When Mg1 O6 Sn5 (Cm) (P = 5 GPa) is calculated with MACE-MPA-0+D3(BJ) (machine-learned potential), the average volume per atom is 16.1 Å³ per atom.
We ran WC on Cu2Cd3P10 (R3m) and found that its me* is 0.22 m_e.
When a free-standing 2D crystal of Ge2 S5 Sb2 is calculated with HSE06, the calculated lowest direct bandgap is 0.995 eV.
When Ta3Nb3C2As4 (P-3m1) is calculated with PBEsol, the density of states within about 0.4 eV of the Fermi energy is 0.698 states/eV per atom.
When ScLuAl2O6 (I-42m) is calculated with PBEsol, the average volume per atom is 9.6 Å³ per atom.
We ran SevenNet-0 (machine-learned potential) on Ag1 Co1 Cu6 (P4/mmm) and found that its frequency of the lowest Γ-point optical mode (negative values denote imaginary frequencies) is 92.97 cm^-1.
When thallium fluorosilicate (Tl2SiF6) (Fm-3m) is calculated with PBEsol, the ΔEf is -2.65 eV atom⁻¹.
When Cd1 Cs2 Fe1 N6 Si6 (Fm-3m) is calculated with LDA, the me* is 0.45 m_e.
When NiIr (Fd-3m) is calculated with PBE (remark: doubtful), the ΔE vs. P4/mmm order is -5.325 meV/atom.
When germanium oxide (GeO2) (I4_1/amd) (fixed TiO2 cell) is calculated with PBEsol, the frequency of the lowest Γ-point optical mode (negative values denote imaginary frequencies) is 170.3 cm^-1 and the mean electronic dielectric constant ε∞ is 4.434. In the lab, unstrained GeO2 (P42/mnm) shows an electronic permittivity of 4.1 (in the basal plane).
We ran PBEsol on Ba1 O6 Sr1 Zr2 (Amm2) (-0.75% [010] uniaxial strain) and found that its lattice parameter along the a axis is 8.327 angstrom, its cell parameter along the b axis is 5.839 angstrom, its cell length c is 5.916 angstrom, its mass density is 5.811 g/cc, its average nearest-neighbor distance is 2.211 angstrom and its smallest first-neighbour distance of strontium is 2.702 angstrom.
We ran PBEsol on C1 Ca4 Cl4 (I4/mmm) and found that its ΔEf is -1.56 eV atom⁻¹.
When Co1 Ni4 Si10 (I4/m) is calculated with LDA, the density of states within about 0.4 eV of the Fermi energy is 0.228 states/eV per atom.
We ran PBE on Hf3 Mo1 Si4 (Pm) and found that its net spin moment is 0.07 μB per atom.
We ran MACE-MPA-0 (machine-learned potential) on Au3 Ga1 Mg3 Sb1 (R3m) (remark: without LO-TO splitting) and found that its top zone-centre optical mode is 280 cm^-1.
We ran PET-OMAD-S (machine-learned potential) on a sheet of WMoTe4 and found that its average two-dimensional elastic modulus E2D is 87.88 N/m.
When Al2 Ga1 N3 (P6_3mc) ([1-100]–[0001] shear strain: +5.4%) is calculated with PBE, the me* is 0.25 m_e.
We ran LDA on Ba2 Hf1 O6 Pb1 (P4/mmm) and found that its bulk modulus B is 160 GPa.
We ran PBEsol on orthorhombic perovskite barium titanium oxide (-2.4% biaxial strain parallel to (001), zero out-of-plane strain) and found that its static εr is 75.8. In experiments on unstrained BaTiO3 (orthorhombic perovskite, Amm2), the static permittivity is 800 (213 to 268 K, approximate, below 100 MHz).
When Mo1 O12 W3 (Pmm2) ([010] axis strained by +2.4%, remaining dimensions unchanged) is calculated with PBE (remark: doubtful), the me* is 0.24 m_e.
We ran PBE on In1 N7 Sc6 (Immm) and found that its mh* (harmonic average over directions) is 0.402 m_e.
When Cs2FBr (P4/mmm) is calculated with PET-MAD-S 1.6 (machine-learned potential), the average volume per atom is 32.0 Å³ per atom.
We ran MACE-MPA-0 (machine-learned potential) on Cd3 Mn1 Se4 (Pmm2) and found that its bulk modulus B is 42 GPa.
We ran r2SCAN on Co4 Ru1 Si10 (C2/m) and found that its density of states within about 0.4 eV of the Fermi energy is 0.294 states/eV per atom.
We ran RPBE on MgTiO3 (Pm-3m) and found that its average volume per atom is 11.6 Å³ per atom. As measured, MgTiO3 (R-3) has a volume of 10.25 Å³/atom (diffraction).
When C2 Cs1 Lu1 O6 (C2/c) is calculated with PBEsol, the static εr is 8.1.
We ran PBE0 on S3 Se1 Sr4 (Pm-3m) and found that its calculated energy band gap is 3.98 eV.
We ran PBEsol on a free-standing 2D crystal of vanadium(IV) selenide (VSe2) (-3% uniaxial strain along the shortest lattice vector) and found that its density of states within about 0.2 eV of the Fermi energy is 0.577 states/eV per atom, its spin polarization ratio near the Fermi energy is -13.16 %, its highest spin magnetic moment among all atomic sites is 0.537 Bohr magnetons, its E_strained − E_unstrained is 7.084 meV/atom and its uniaxial membrane stress (negative in compression) is -2.384 N/m.
We ran rev-vdW-DF2 on Ge2 Pb1 Sn1 Te5 (P3m1) (+2% (0001) biaxial strain) and found that its lattice parameter along the a axis is 4.359 angstrom, its cell length c is 16.77 angstrom, its mass density is 6.672 g/cc, its average nearest-neighbor distance is 2.988 angstrom, its smallest first-neighbour distance of lead is 3.058 angstrom and its longest Pb–X distance (X = first-shell neighbor) is 3.058 angstrom.
When 4H-carborundum (-2.4% biaxial strain parallel to (0001), zero out-of-plane strain) is calculated with PBEsol, the mh* (harmonic average over directions) is 0.746 m_e, the E_strained − E_unstrained is 24.11 meV/atom and the mean in-plane normal stress in the tension-positive convention is -16.27 GPa. Experiment gives unstrained SiC (4H, P63mc) a hole mass of 1 m_e (300 K).
We ran PBE on O6 Pb2 Sn1 Ti1 (Pmm2) (+1.5% (010) biaxial strain) and found that its calculated energy band gap is 1.77 eV.
When Al1 B2 P2 Sb1 (P3m1) is calculated with PBE, the calculated energy band gap is 0.39 eV.